Compound  Symmetry  Case  Method  Remark  Result  experimental value
tetragonal Ru2CoPtAl4  P4/mmm, no. 123  -  PET-OMat-S (machine-learned potential)  without LO-TO splitting  highest optical phonon frequency at Γ 385 1/cm  -
ZnTe  -  thin film exposing the (10-10) face, with a thickness of about 7 Å  DFT-PBEsol  -  E_vac − E_CBM 3.42 eV  -
monoclinic Pb2SeTe  C2/m, no. 12  -  DFT-PBEsol  -  computed VBM–CBM gap 0.38 eV  PbSe0.5Te0.5 (alloy, Fm-3m): band gap 0.3 eV (300 K, optical gap)
hexagonal FePd  P63/mmc, no. 194  neutral Fe vacancy (V(Fe)), cell size N_atoms = 36  DFT-PBEsol  -  average outward displacement of the defect's nearest neighbors 0.000 Å; largest atomic shift in the host crystal 0.065 Å  -
trigonal In2NP  P3m1, no. 156  (11-20) surface plane, 7.8 Å thick film  DFT-HSE06  -  ionisation energy 5.63 eV  -
orthorhombic Ag2CuSn  Pmm2, no. 25  Au dopant on an Ag site (Au(Ag)) (site 1 of 3), with 12.5% gold  DFT-PBE  -  DOS within ~0.4 eV of EF 0.266 states/eV per atom  -
TaVP2  Imm2  (100) surface, 9.6 Å film  DFT-PBEsol  -  electron work function 4.77 eV  -
VGeH  P-6m2  -  AM05  -  DOS within ~0.4 eV of EF 0.432 states/eV per atom  -
cubic ZnNiIn4O8  F-43m, no. 216  -  DFT-PBE  doubtful: it includes the strain energy of another functional's geometry  E_mix (ref. ZnIn2O4 and NiIn2O4, both Fd-3m) -0.288 meV atom⁻¹  -
orthorhombic ZrVB4  Immm, no. 71  -  DFT-r2SCAN  -  DOS within ~0.4 eV of EF 0.330 states/eV per atom  -
rock-salt HfN  Fm-3m  Zr substituting for Hf, 12.5% Zr  revPBE  -  DOS within ~0.4 eV of EF 0.295 states/eV per atom  -
KBBF (KBe2BO3F2)  R32, no. 155  neutral B vacancy (V(B)), vs. pure elements, 36 atoms/cell  revPBE  doubtful: it includes the strain energy of another functional's geometry  E_form 11.22 eV  -
trigonal HfTiSn2S8  P3m1, no. 156  neutral S on the Sn site (S(Sn)) (site 2 of 2), vs. pure elements, 36 atoms/cell  DFT (LDA)  doubtful: it includes the strain energy of another functional's geometry  E_form 1.98 eV  -
trigonal Al2Cu  P-3m1, no. 164  Zn dopant on an Al site (Zn(Al)), with 25% zinc  DFT-r2SCAN  -  DOS within ~0.4 eV of EF 0.294 states/eV per atom  -
B2 IrAl  Pm-3m  (110) surface, 8.5 Å film  DFT-PBE  doubtful: it includes the strain energy of another functional's geometry  surface energy 1.85 J/m2  -
monoclinic TaMoS4  Pm, no. 6  two-dimensional (2D) nanosheet, thickness of 2 layers  SCAN  -  electron work function 6.19 eV  -